Computed values

Within AM05, α-Ti is found to have a volume per atom of 16.7 A^3/atom. When Ti (P63/mmc) is measured, the volume is 17.64 Å³/atom (diffraction).

WPt3 in Pm-3m was studied in CHGNet 0.3.0 (machine-learned potential), where its volume per atom equals 15.6 A^3/atom.

ordered Ge0.5Si0.5O2 in Cmmm (-2% biaxial strain in the (001) plane) was studied in r2SCAN meta-GGA, where its volume per atom equals 8.3 A^3/atom.

Within SevenNet-0 (machine-learned potential), Ta3Co2Rh3 in Cmmm is found to have a volume per atom of 14.7 A^3/atom.

CsBrCl2 in R-3m was studied in DFT-LDA, where its volume per atom equals 29.0 A^3/atom.

Within SevenNet-l3i5 (machine-learned potential), CrRh in Pmma (at 4 GPa) is found to have a volume per atom of 12.9 A^3/atom.

BeTe in F-43m (+0.75% uniaxial strain along [001]) was studied in MACE-MPA-0 (machine-learned potential), where its volume per atom equals 23.2 A^3/atom.

AgRhS2 in R-3m was studied in SCAN, where its volume per atom equals 19.2 A^3/atom.

LuWO4 in P2/c was studied in BEEF-vdW, where its volume per atom equals 12.4 A^3/atom.

RbCuZnSe2 in Cmme was studied in r2SCAN meta-GGA, where its volume per atom equals 26.0 A^3/atom.

Within DFT (PBEsol), InAlPAs in P3m1 is found to have a volume per atom of 24.1 A^3/atom.

Within AM05, ordered Ba0.25Sr0.5Ca0.25Se in P2/m (-2% uniaxial strain along [100]) is found to have a volume per atom of 30.3 A^3/atom.